Calculated properties

formula	symmetry	system	expt.	functional	remark	result
TiSi₃C₄	P3m1	P at the C position (PC) (site 4 of 4), sublattice concentration 1/16	-	LDA	-	substitutional energy 0.6 eV
InGa₂Al₃P₆ (indium gallium aluminum phosphide)	Cm	Sn at the Ga position (SnGa) (site 2 of 2), sublattice concentration 1/6	-	PBEsol	-	length of lattice vector a 14.49 angstrom; b-axis lattice constant 3.965 angstrom; lattice parameter c 9.290 angstrom; doped-site bond distance d_avg, averaged over the 4 nearest neighbours 2.545 angstrom; volume change per atom 1.587 %
2H-WSSe	-	nanosheet, number of layers: 3	WSSe (P3m1): optical gap = 1.9 eV (film, 1 layer, 0 K, photoluminescence)	PBE	-	computed band gap 0.3 eV
Sn₂GeSiO₈	P2	neutral Sn vacancy defect (VSn) (site 1 of 2), 48-atom supercell	-	r2SCAN	-	average displacement of first-nearest-neighbor atoms away from the defect site 0.030 angstrom; maximum host-atom displacement 0.149 angstrom
InAs	Pa-3	(001) surface, 3.7 Å film	InAs (F-43m): surface energy = 0.43 J/m² (single crystal, (110) face, indentation)	PET-OMat-S+D3(BJ) (machine-learned potential)	-	E_surf 0.5 J m-2
TiMo₂VTe₈ (titanium molybdenum vanadium telluride)	Pm	-	-	LDA	-	mean density of states in a window of roughly ±0.4 eV centred on E_F 0.531 states/eV per atom
Ti-Ta-Co compound TiTa₂Co₉	P4/mmm	Ni at the Co position (NiCo) (site 4 of 4), 11.1% Ni doping	-	PBE	-	mean density of states in a window of roughly ±0.4 eV centred on E_F 1.012 states/eV per atom
Ta2NbN3	P-62m	(10-10) surface, 9.0 Å film	-	PBEsol	-	E_surf 3.6 J m-2
Mg₃Hg₂S₄Se	R3m	-	-	HSE06	-	computed lowest direct band-gap energy E_dir 1.117 eV
GaAlP₂ (gallium aluminum phosphide)	R3m	(112̄0) slab, t_film = 11.7 Å	-	PBE	-	E_surf 0.8 J m-2
CuPt-ordered In2PAs	R3m	(11-20) surface, 6.3 Å film	-	r2SCAN	-	computed band gap 0.8 eV
Al5P3As2	Imm2	-	-	PET-MAD-S 1.6 (machine-learned potential)	-	volume 21 Å³/atom
LaYAl₂O₆ (lanthanum yttrium aluminum oxide)	R32	neutral Al vacancy defect (VAl), 40-atom supercell, elemental reference states	-	PET-OMat-S+D3(BJ) (machine-learned potential)	-	E_form 12.0 eV
PtPd₃Ni₂Si₃ (platinum palladium nickel silicide)	Amm2	(0 1 0) slab, t_film = 21.1 Å	-	PBEsol	-	computed band gap 0.0 eV
V₂Cl (vanadium chloride)	C222	(0 0 1) slab, t_film = 23.0 Å	-	LDA	-	mean density of states in a window of roughly ±0.2 eV centred on E_F 1.371 states/eV per atom
NbMoS2Se2	P-6m2	Sb substituting for Se, 1 in 8	-	PBE+D3(BJ)	-	mean density of states in a window of roughly ±0.4 eV centred on E_F 0.337 states/eV per atom
InScAlN₃ (indium scandium aluminum nitride)	P3m1	Zn at the Al position (ZnAl), sublattice concentration 1/4	-	PBEsol	doubtful	net μ_spin per cell 0.012 μ_B; highest spin magnetic moment among all atomic sites 0.002 μ_B
Zn2PBr	R3m	sheet, 2 layers	-	LDA	-	cleaving energy 0.2 J m-2
Al₂NP	P3m1	Hg at the Al position (HgAl) (3-fold site), biaxially strained by -0.5% in the ordered crystal's own (0001) plane, 1 out of 18	-	PBEsol	-	length of lattice vector a 3.440 angstrom; lattice parameter c 5.874 angstrom; doped-site bond distance d_avg, averaged over the 3 nearest neighbours 2.429 angstrom; volume change per atom 1.562 %
Ni3Ge2	P-6m2	-	-	PET-OMat-S (machine-learned potential)	-	elastic stiffness constant C44 40.93 GPa; ν_VRH 0.358; longitudinal wave velocity of the polycrystalline aggregate 5.265 km/s; speed of sound (shear waves, polycrystal) 2.478 km/s; elastic-constant Debye temperature T_D 351.7 K
In₄GaP₅ (indium gallium phosphide)	R3m	-	-	r2SCAN	-	length of lattice vector a 4.113 angstrom; lattice parameter c 50.49 angstrom; D_calc 4.605 g/cc; mean distance to the closest neighbouring atom 2.495 angstrom; shortest interatomic distance d_min 2.360 angstrom
Ca3ZnCu2O6	P2/m	N substituting for O (site 3 of 4), 16.7% N	-	PBEsol	-	mean density of states in a window of roughly ±0.4 eV centred on E_F 0.339 states/eV per atom
Al₃Ga₂P₂As₃	Cm	-	-	PBEsol	without LO-TO splitting	highest Γ-point phonon frequency 421 cm^-1
Ga₃As₂PO₁₂	C2	-	-	PBEsol	-	average high-frequency dielectric constant 3.017; directionally averaged long-wavelength refractive index 1.737
Pa3Sb4	I-43d	Hf substituting for Pa, 1 in 12	-	PET-OMat-S (machine-learned potential)	-	substitutional energy 0.5 eV
Al₂In₃GaN₆ (aluminum indium gallium nitride)	Cm	-	-	PET-MAD-S 1.6 (machine-learned potential)	-	formation energy -0.7 eV/atom
NaCl-type SnSe	-	-	volume = 27.27 Å³/atom (diffraction)	PET-OMat-S (machine-learned potential)	-	volume 28 Å³/atom
open-framework Si (Si24)	Cmcm	neutral Li interstitial, 36-atom cell, from the pure elements	-	SCAN	doubtful: it includes the strain energy of another functional's geometry	E_form -0.2 eV
TiSiGe(0 0 1)	P2/c	t_film = 6.3 Å	-	PBEsol	-	E_vac − E_F 4.7 eV
stishovite (SiO₂)	-	(1 0 0) slab, t_film = 18.9 Å	SiO2 (amorphous): ionisation energy = 9.4 eV	PBEsol	-	E_vac − E_VBM 8.5 eV
ScGaAl2As4	I4/mmm	O substituting for As (next to 2 Al, 2 Ga and 2 Sc), 1 in 16	-	LDA	doubtful: it includes the strain energy of another functional's geometry	substitutional energy -3.7 eV
Li4NH	I41/a	(001) surface, 7.4 Å film	-	WC	-	E_vac − E_VBM 2.4 eV